{"formula": "As3Ga3In2P2", "sg": "Imm2, No. 44", "case": "ε_biax = +1% in the (001) plane", "xc": "r²SCAN", "remark": "without LO-TO splitting", "highest-frequency Γ mode without LO–TO splitting [cm^-1]": 343}
{"formula": "HgSTe4Zn4", "sg": "R3m, No. 160", "case": "uniaxially strained by +0.5% along [1-100]", "xc": "GGA-PBEsol", "remark": "without LO-TO splitting", "highest-frequency Γ mode without LO–TO splitting [cm^-1]": 301}
{"formula": "GeS3Se3Zr2", "sg": "P3m1, No. 156", "case": "(10-10) in-plane biaxial strain of +1.5%, no out-of-plane cell relaxation", "xc": "r2SCAN+rVV10", "remark": "without LO-TO splitting", "highest-frequency Γ mode without LO–TO splitting [cm^-1]": 337}
{"formula": "VNi2Al", "sg": "Fm-3m", "xc": "GGA-PBEsol", "remark": "without LO-TO splitting", "highest-frequency Γ mode without LO–TO splitting [cm^-1]": 337}
{"formula": "N3NbTaTi", "sg": "Amm2, No. 38", "xc": "GGA-PBEsol", "remark": "without LO-TO splitting", "highest-frequency Γ mode without LO–TO splitting [cm^-1]": 594}
{"formula": "LiHg2AlSe4", "sg": "I-4", "case": "+3% biaxial strain in the (110) plane, other dimensions held", "xc": "GGA-PBEsol", "remark": "without LO-TO splitting", "highest-frequency Γ mode without LO–TO splitting [cm^-1]": 337}
{"formula": "GaNiZr4", "sg": "I422, No. 97", "xc": "MACE-MPA-0 (machine-learned potential)", "remark": "without LO-TO splitting", "highest-frequency Γ mode without LO–TO splitting [cm^-1]": 170}
{"formula": "CoHfNiTi", "sg": "Amm2, No. 38", "xc": "r²SCAN", "remark": "without LO-TO splitting", "highest-frequency Γ mode without LO–TO splitting [cm^-1]": 248}
{"formula": "MnPt4", "sg": "I4/m", "xc": "r²SCAN", "remark": "not the ground state; without LO-TO splitting", "highest-frequency Γ mode without LO–TO splitting [cm^-1]": 197}
{"formula": "Cr3Si-type AuV3", "case": "in the V3Ga lattice", "xc": "r²SCAN", "remark": "without LO-TO splitting", "highest-frequency Γ mode without LO–TO splitting [cm^-1]": 317}
{"formula": "F6HgMgRb2", "sg": "Fm-3m, No. 225", "xc": "WC", "remark": "without LO-TO splitting", "highest-frequency Γ mode without LO–TO splitting [cm^-1]": 500}
{"formula": "InSiTe3", "sg": "P-31m, No. 162", "case": "ε_biax = +2.4% in the (0001) plane", "xc": "r2SCAN+D3(BJ)", "remark": "without LO-TO splitting", "highest-frequency Γ mode without LO–TO splitting [cm^-1]": 487}
{"formula": "Au2CuFrSe2", "sg": "C2/m, No. 12", "case": "uniaxially strained by +1% along [010]", "xc": "GGA-PBEsol", "remark": "without LO-TO splitting", "highest-frequency Γ mode without LO–TO splitting [cm^-1]": 305}
{"formula": "Nb2CdCl6", "sg": "C2/m", "xc": "HSE06+D3(BJ)", "remark": "without LO-TO splitting", "highest-frequency Γ mode without LO–TO splitting [cm^-1]": 359}
{"formula": "Br6HfTl2", "sg": "C2/m, No. 12", "xc": "GGA-PBEsol", "remark": "without LO-TO splitting", "highest-frequency Γ mode without LO–TO splitting [cm^-1]": 201}
{"formula": "AlCl6Cs2Li", "sg": "P-3m1, No. 164", "xc": "GGA-PBEsol", "remark": "without LO-TO splitting", "highest-frequency Γ mode without LO–TO splitting [cm^-1]": 422}
{"formula": "4Ha-Se2Ta", "case": "(0001) in-plane biaxial strain of -3%, no out-of-plane cell relaxation", "xc": "rVV10", "remark": "without LO-TO splitting", "highest-frequency Γ mode without LO–TO splitting [cm^-1]": 269}
{"formula": "L12 GeMn3", "sg": "Pm-3m, No. 221", "case": "uniaxially strained by -1.2% along [001]", "xc": "r²SCAN", "remark": "without LO-TO splitting", "highest-frequency Γ mode without LO–TO splitting [cm^-1]": 270}
{"formula": "NbP2Si2Ta", "sg": "P4mm, No. 99", "xc": "GGA-PBEsol", "remark": "without LO-TO splitting", "highest-frequency Γ mode without LO–TO splitting [cm^-1]": 474}
{"formula": "RbMg4Sb3", "sg": "P4/mmm", "case": "at 8 GPa", "xc": "vdW-DF2", "remark": "without LO-TO splitting", "highest-frequency Γ mode without LO–TO splitting [cm^-1]": 304}
{"formula": "Si2Zr", "sg": "Cmcm, No. 63", "case": "ε_biax = -2% in the (001) plane", "xc": "r²SCAN", "remark": "without LO-TO splitting", "highest-frequency Γ mode without LO–TO splitting [cm^-1]": 460}
{"formula": "4Hb-S2Ta", "case": "ε_biax = -1% in the (0001) plane", "experiment": "unstrained S2Ta (2H, P63/mmc): highest zone-centre phonon 400 cm⁻¹ (Raman spectroscopy)", "xc": "HSE06+D3(BJ)", "remark": "without LO-TO splitting", "highest-frequency Γ mode without LO–TO splitting [cm^-1]": 425}
{"formula": "AuNb", "sg": "Pmma, No. 51", "xc": "r²SCAN", "remark": "without LO-TO splitting", "highest-frequency Γ mode without LO–TO splitting [cm^-1]": 200}
{"formula": "FeSi2", "sg": "Fm-3m, No. 225", "xc": "PET-OMat-S (machine-learned potential)", "remark": "without LO-TO splitting", "highest-frequency Γ mode without LO–TO splitting [cm^-1]": 303}
{"formula": "In2Ti2O7", "sg": "C2/m", "xc": "GGA-PBEsol", "remark": "without LO-TO splitting", "highest-frequency Γ mode without LO–TO splitting [cm^-1]": 864}
{"formula": "Ni6WZn", "sg": "P4/mmm, No. 123", "case": "ε_biax = +2% in the (001) plane", "xc": "r²SCAN", "remark": "without LO-TO splitting", "highest-frequency Γ mode without LO–TO splitting [cm^-1]": 279}
{"formula": "ordered Mg0.2Cd0.8O", "sg": "I4/m, No. 87", "case": "ε_biax = -1% in the (100) plane", "xc": "SevenNet-0 (machine-learned potential)", "remark": "without LO-TO splitting", "highest-frequency Γ mode without LO–TO splitting [cm^-1]": 412}
{"formula": "CoMn2Ni3Sc2", "sg": "Fmmm, No. 69", "xc": "SevenNet-l3i5 (machine-learned potential)", "remark": "doubtful: it relaxed to a cell whose proportions differ from the given one's by over 8%; without LO-TO splitting", "highest-frequency Γ mode without LO–TO splitting [cm^-1]": 284}
{"formula": "HgMg2Se5Zn2", "sg": "I-4m2, No. 119", "case": "pressurized to 1.5 GPa", "xc": "GGA-PBEsol", "remark": "without LO-TO splitting", "highest-frequency Γ mode without LO–TO splitting [cm^-1]": 338}
{"formula": "GaAl3N3As", "sg": "Pm", "xc": "GGA-PBEsol", "remark": "without LO-TO splitting", "highest-frequency Γ mode without LO–TO splitting [cm^-1]": 707}
{"formula": "B19 IrW", "xc": "vdW-DF2", "remark": "without LO-TO splitting", "highest-frequency Γ mode without LO–TO splitting [cm^-1]": 164}
{"formula": "C3Ta2Ti3V", "sg": "P3m1, No. 156", "xc": "PET-OMAD-S (machine-learned potential)", "remark": "without LO-TO splitting", "highest-frequency Γ mode without LO–TO splitting [cm^-1]": 664}